Computed values

| compound | symmetry | case | measured | functional | calculated smallest direct gap [eV] |
|---|---|---|---|---|---|
| BiSbS₂I₂ | Pmn2₁ | - | - | PBE+D3(BJ) | 1.659 |
| CdZn₂O₃(100) surface | Cmc2₁ | 10.2 Å thick layer | - | PBE | 0.947 |
| rock-salt SnTe | Fm-3m | (001) surface, 6.3 Å film | bulk SnTe (NaCl type, Fm-3m): band gap = 0.18 eV (at L) | HSE06 | 0.819 |
| KI | Fm-3m | - | band gap = 6.2 eV (rocksalt) | HSE06@PBE | 4.739 |
| Pb2SSe | P4/mmm | (110) surface, 9.0 Å film | bulk PbS0.5Se0.5 (alloy, Fm-3m): band gap = 0.33 eV (300 K) | HSEsol | 1.054 |
| CdP₂(010) surface | Pna2₁ | 8.2 Å thick layer | bulk CdP2 (P43212): band gap = 2.02 eV (single crystal, 293 K) | r2SCAN | 1.041 |
| Li2PdH4 | I4/mmm | (101) surface, 11.0 Å film | - | HSE06 | 3.159 |
| Al₄GaP₄As(010) surface | Cm | 7.9 Å thick layer | - | HSE06@PBE | 2.278 |
| bridgmanite (MgSiO₃) | Pnma | - | MgSiO3 (enstatite, Pbca): band gap = 8.8 eV (300 K, normal-incidence specular reflectance) | LDA | 6.221 |
| GaSb | - | slab model of the (110) surface, t ≈ 11 Å, outermost Sb atoms replaced with Bi | - | HSE06@PBE | 0.977 |
| wurtzite ZnTe(101̄0) surface | P6₃mc | 11.3 Å thick layer | ZnTe (P63mc): band gap = 2.3 eV (nanostructure, micro-photoluminescence of single nanowires at room temperature) | PW91 | 1.546 |
| K₂HCl(112̄0) surface | R3̄m | 8.6 Å thick layer | - | vdW-DF2 | 3.359 |